DFT results

When rhombohedral KYIn₂Cl₆ (R3) (under +3% shear between [11̄00] and [0001]) is calculated with PBEsol (remark: doubtful), the electron effective mass m* is 1.63 m_e.
In the lab, unstrained BaS (NaCl type, Fm-3m) shows a smallest direct gap of 3.94 eV (single crystal, 2 K, direct gap at X point). When rock-salt barium sulfide (Fm3̄m) ((111) plane strained biaxially by +2.4%, remaining dimensions unchanged) is calculated with GW (G0W0 from HSE06), the calculated Eg (direct) is 4.116 eV.
When Au4Si (P4/nmm) is calculated with r2SCAN, the DOS near EF (about ±0.2 eV) is 0.335 states/eV per atom.
When Hf2SSe3 (alloy, P-3m1) is measured, the band gap is 1.35 eV (300 K, optical absorption edge). We ran r2SCAN on Hf2SSe3 (P3m1) and found that its calculated bandgap is 0.8 eV.